r2SCAN predicts that CdNi5 (space group P-62m) has a net moment of 0.5 μB per atom.

r2SCAN gives Ni3PtPd3Al (space group C2/c) a net moment of 0.3 μB per atom.

AM05+SOC predicts that TiCo3 (space group Fm-3m) has a net moment of 0.9 μB per atom.

In the lab, unstrained VPt3 (I4/mmm) shows a saturation moment per atom of 0.025 μB (4.2 K, high-field magnetization to 150 kOe). WC gives D022 VPt3 (space group I4/mmm) (+2.4% biaxial strain in the (001) plane) a net moment of 0.1 μB per atom.

BEEF-vdW predicts that Hf4Mn (space group Ibam) (-0.5% biaxial strain in the (001) plane) has a net moment of 0.1 μB per atom.

TASK gives GdAgOSe (space group P4/nmm) a net moment of 1.8 μB per atom.

PBEsol gives NbCo6Ti5 (space group Cmmm) a net moment of 0.4 μB per atom.

LAK predicts that WFe2AuN (space group P4/mmm) (remark: not the ground state) has a net moment of 1.1 μB per atom.

PBEsol gives IrCo4Al2 (space group R3m) (on the lattice of IrCo4Ni2) a net moment of 0.7 μB per atom.

HSE06 gives Fe5CoPd2Ni2 (space group P4/mmm) (+2% biaxial strain in the (001) plane, other dimensions held) (remark: doubtful: it relaxed to a cell whose proportions differ from the given one's by over 8%) a net moment of 2.1 μB per atom.

LDA gives TiMoCo (space group P3m1) a net moment of 0.1 μB per atom.

AM05 gives RuPt4Ni3 (space group I4/mmm) a net moment of 0.3 μB per atom.

LDA gives Co3GaAl2In (space group C2/m) a net moment of 0.1 μB per atom.

PBEsol gives V2Fe3Ni4 (space group C2/m) (remark: doubtful) a net moment of 0.6 μB per atom.

LAK gives CrTiSiC3 (space group P3m1) a net moment of 0.3 μB per atom.

In the lab, unstrained FeCo2Ge (Heusler, Fm-3m) shows a saturation moment per atom of 1.48 μB. PBEsol predicts that FeCo2Ge (space group P4/mmm) (+1.6% biaxial strain in the (001) plane) has a net moment of 1.3 μB per atom.

WC predicts that CuAl2-type FeGe2 (-0.75% uniaxial strain along [001]) has a net moment of 0.4 μB per atom.

HSE06 gives NiCu2Mn2O6 (space group R3) a net moment of 0.2 μB per atom.

LDA predicts that FePt2Zn (space group Pmmm) (spins up-up-down) has a net moment of 0.3 μB per atom.

r2SCAN-L gives TiCoPtAl (space group F-43m) a net moment of 0.5 μB per atom.

LDA gives Co2Al3 (space group I4/mmm) (at 4.5 GPa) a net moment of 0.1 μB per atom.

BLYP predicts that Fe5Si (space group P-62m) (+0.5% biaxial strain in the (0001) plane) has a net moment of 1.9 μB per atom.

r2SCAN gives CsRb2IrO4 (space group I-4m2) a net moment of 0.2 μB per atom.

AM05 predicts that Ca2Co2Cu (space group Immm) has a net moment of 0.3 μB per atom.